Computed values

DFT-PBE gives Pt3Mo (Pm-3m) a formation energy of -0.13 eV per atom.

DFT-PBEsol gives Pt3Mg5Nd (Amm2) a theoretical density of 8.02 g/cm3 and a DOS at the Fermi level of 0.44 per eV per atom.

r2SCAN+U gives AlFeAs2O8 (Pmmm) a formation energy of -1.86 eV per atom.

r2SCAN+U gives NiLi3O2F2 (I4/mmm) a theoretical E_gap of 0.00 eV.

DFT-r2SCAN predicts that NbTi2La2RbO10 (P4mm) has a formation energy of -3.34 eV per atom.

DFT-r2SCAN gives Nb2EuRbO6 (Fm-3m) a formation energy of -2.91 eV per atom.

DFT-HSE06 gives MgAuAs (P63mc) a theoretical E_gap of 0.00 eV.

DFT-HSE06 predicts that Li4Mg2AlSi (R-3m) has a formation energy of -0.17 eV per atom.

r2SCAN+rVV10 gives PoI2 (C2/m) a cell volume per atom of 41.6 A^3/atom.

DFT-HSE06 predicts that YCs3F6 (Fm-3m) has a theoretical E_gap of 7.81 eV.

DFT-r2SCAN predicts that Zr4H3 (I41/amd) has a formation energy of -0.40 eV per atom.

r2SCAN+U gives Cr3F7 (Cmcm) a formation energy of -2.78 eV per atom.

DFT-r2SCAN predicts that ThCuKS3 (Cmcm) has a theoretical density of 4.75 g/cm3, a formation energy with respect to competing phases of -28 meV/atom and a cohesive energy of the solid of 4.95 eV per atom.

r2SCAN, from the Fermi surface gives ReWHf (Cmcm) a mean plasma energy ħω_p of 3.79 eV.

DFT-r2SCAN predicts that Co3ZnSn2 (P6/mmm) has a formation energy of 0.09 eV per atom.

DFT-r2SCAN predicts that CoP (Pnma) has a modulus of elasticity in shear of 118 GPa and a Young's modulus of 296 GPa.

r2SCAN+U gives PdNiNa2F6 (Pc) a largest local moment of 1.73 Bohr magnetons, a saturation magnetization of 0.00 T and an energy by which FM order is favored over the best competing order of -83.4 meV per magnetic atom.

r2SCAN+rVV10 predicts that MnCsSbSe3 (Cmc21) has a theoretical density of 4.94 g/cm3, a formation energy with respect to competing phases of 37 meV/atom and a cohesive energy of the solid of 3.38 eV per atom.

DFT-PBE predicts that NiSc2B6 (Pmma) has a formation energy of -0.64 eV per atom.

DFT-r2SCAN gives Ru2CeP2 (I4/mmm) a modulus of elasticity in shear of 101 GPa and a Young's modulus of 244 GPa.

r2SCAN+rVV10 predicts that TlI (Fm-3m) has a cell volume per atom of 42.0 A^3/atom. When TlI (Pm-3m) is measured, the volume is 36.99 Å³/atom (diffraction).

DFT-HSE06 predicts that thortveitite-type Mg2As2O7 has a theoretical E_gap of 5.52 eV.

HSEsol predicts that SnLi2S3 (C2/m) has a theoretical E_gap of 2.37 eV. Measurements on SnLi2S3 (monoclinic, C2/c) find a band gap of 2.38 eV.

DFT-r2SCAN gives ZrHf4Te2S8 (P3m1) a theoretical density of 5.77 g/cm3, a cohesive energy of the solid of 5.58 eV per atom and a DOS at the Fermi level of 0.151 per eV per atom.